Simulation summary

Experiment gives TiO2 (P21/c) a volume of 8.68 Å³/atom (diffraction).
Q: What does DFT (r2SCAN) give for baddeleyite-type TiO2 in P2_1/c?
A: The volume is 9.7 A^3/atom.

Q: What does DFT (r2SCAN) give for hexagonal HgHo3 in P6_3/mmc (remark: 4f moments left out; the magnetic order is undecided)?
A: The magnetic moment per atom is 0.24 μB/atom.

Task: estimate the r2SCAN+U result for BeFeCl5 in C2/c.
Answer: E_f -1.23 eV atom⁻¹

Task: estimate the DFT (r2SCAN) result for hexagonal AlPtHf in P6_3mc.
Answer: mass density 12.60 g cm⁻³, decomposition energy (negative if stable) 99 meV/atom, cohesive energy 6.23 eV atom⁻¹ and density of states at the Fermi energy 0.72 per eV per atom